Calculated properties

Q: What does HSE06+D3 give for SnGeTe2 [R3m]?
A: The formation energy is -0.2 eV/atom.

Task: estimate the r2SCAN+rVV10 result for As1 Te3 Y4 [Pm-3m].
Answer: formation energy -1.6 eV/atom

Q: What does r²SCAN give for Ir1 S3 Sc1 [Pnma]?
A: The formation energy is -1.2 eV/atom.

Task: estimate the r²SCAN result for Ba2 Co1 N2 Na1 [P4_2/mnm].
Answer: formation energy -0.5 eV/atom

Q: What does r²SCAN give for Ca3 O4 Y1 [C2/m]?
A: The formation energy is -3.2 eV/atom.

Q: What does r²SCAN give for Al1 Rh1 Zn2 [Fm-3m]?
A: The formation energy is -0.3 eV/atom.

Task: estimate the r²SCAN result for zinc diarsenide [P2_1/c].
Answer: formation energy -0.2 eV/atom
As measured, it has a formation enthalpy of -73.61 kJ/mol (emf of a molten-salt cell).

Task: estimate the r2SCAN+rVV10 result for K1 Na1 S2 Sb2 Se2 [P1].
Answer: formation energy -0.8 eV/atom

Task: estimate the GGA-PBEsol result for C1 K7 N2 [C2/m].
Answer: formation energy -0.2 eV/atom

Q: What does r²SCAN give for Cd3 Cs2 S1 Se3 [C2] (treated as non-magnetic)?
A: The formation energy is -1.1 eV/atom.

Q: What does r2SCANh give for CdGe2As2Cl2 [P-3m1]?
A: The formation energy is -0.6 eV/atom.

Q: What does r2SCAN+rVV10 give for Al2 Se4 Te1 [I4/m]?
A: The formation energy is -0.7 eV/atom.

Task: estimate the GGA-PBEsol result for WC-type molybdenum mononitride [P-6m2].
Answer: formation energy -0.5 eV/atom
Experimentally, MoN (phase not stated) has a formation enthalpy of -17 kcal/mol.

Q: What does r²SCAN give for As2 F7 Hf1 Pr3 [P-3]?
A: The formation energy is -3.6 eV/atom.

Task: estimate the r2SCAN+D4 result for AuSbTe3 [R3m].
Answer: formation energy 0.0 eV/atom

Task: estimate the GGA-PBEsol result for CsIn2SbAs [Pmmn].
Answer: formation energy -0.3 eV/atom